Compound & Symmetry & Case & Functional & Remark & Result & lab value \\
\hline
triclinic C3H5N9 & P-1 & pressure: 3 GPa & r2SCAN+D3(BJ)-ATM & - & mean atomic volume 8.4 Å3/atom & C3H5N9 (P-1) at ambient pressure: volume 9.92 Å³/atom (150 K, diffraction) \\
cubic Cu3Ga & Fm-3m & - & mBEEF & - & density of states within about 0.2 eV of the Fermi energy 0.257 states/eV per atom; Fermi velocity averaged over the Fermi surface 12.23 10⁵ m/s & - \\
tetragonal K2ZnCl2Br2 & I4/mmm & in the K2CdCl2Br2 lattice & vdW-DF-cx & - & electron band mass 0.49 m_e & - \\
Mn6NO & R-3 & - & PBEsol+DMFT & not the ground state & largest lasting magnetic moment of any d shell in the paramagnetic regime 1.398 μ_B; largest unscreened (instantaneous) d-shell local moment 2.459 μ_B; mass enhancement factor 3.017 & - \\